Calculated properties

We ran r2SCAN on CaNb2O6 in Pnma and found that its V/N is 12 Å³/atom. In the lab, CaNb2O6 (Pbcn) shows a volume of 12.41 Å³/atom (diffraction).

We ran PBEsol on Sc5Ni4Si6 in Immm and found that its bulk modulus is 135 GPa.

When Y8O in P-3m1 (no spin) is calculated with r2SCAN, the V/N is 29 Å³/atom.

When Ca$_3$MoO$_6$ in R3 is calculated with the study of doping limits (r2SCAN, against HSE06's band edges), the p-type Fermi level limit above E$_v$ is 1.81 eV and the upper limit of the Fermi level under n-type doping, measured down from the CBM is -0.05 eV.

We ran r2SCAN on the (001) facet of Ti$_5$ON$_4$ in Immm and found that its work function is 2.2 eV.

We ran PBEsol on Li$_9$AgCd$_2$ in P$\bar{3}$m1 and found that its formation energy per atom is -0.2 eV/atom.

We ran HSE06 on Pr3UO7 in Cmcm (remark: 4f levels left out) and found that its calculated bandgap is 3.6 eV.

When RhTaO$_4$ in I4$_1$md is calculated with PBEsol's harmonic phonons, the fixed-lattice zero-point renormalisation (ZPR) of the bandgap is -227 meV and the fixed-cell bandgap shift ΔE$_g$ at room temperature is -312 meV.

We ran r2SCAN on Th2Tl in I4/mcm and found that its formation energy per atom is -0.2 eV/atom.

When Fe2CoSn in F-43m is calculated with r2SCAN, the calculated bandgap is 0.0 eV.

When Cu$_4$O(AsO$_4$)$_2$ in P2$_1$/c is calculated with r2SCAN, the maximum local moment m$_{max}$ is 0.71 μ_B, the magnetic polarization J is 0.00 T and the ferromagnetic stabilization energy relative to the lowest competing magnetic order is -21.3 meV per magnetic atom.

When the (331) facet of C15 ZrFe$_2$ in Fd$\bar{3}$m is calculated with r2SCAN, the work function is 3.6 eV.

We ran HSE06 on Zr8Mo4SbO20(PO4)7 in P1 and found that its formation energy per atom is -2.7 eV/atom.

We ran r2SCAN+U+rVV10 on the (110) facet of NiNb$_2$O$_6$ in P4$_2$/mnm and found that its surface energy is 1.3 J/m².

We ran r2SCAN on Hf$_3$Ta$_2$Ge$_3$ in P6$_3$/mcm (remark: −2.61 eV on another face) and found that its r²SCAN ΔE$_{ads}$(F) is -2.996 eV.

When the (102) facet of SnIBr in Pnma is calculated with r2SCAN+rVV10, the surface energy is 0.2 J/m².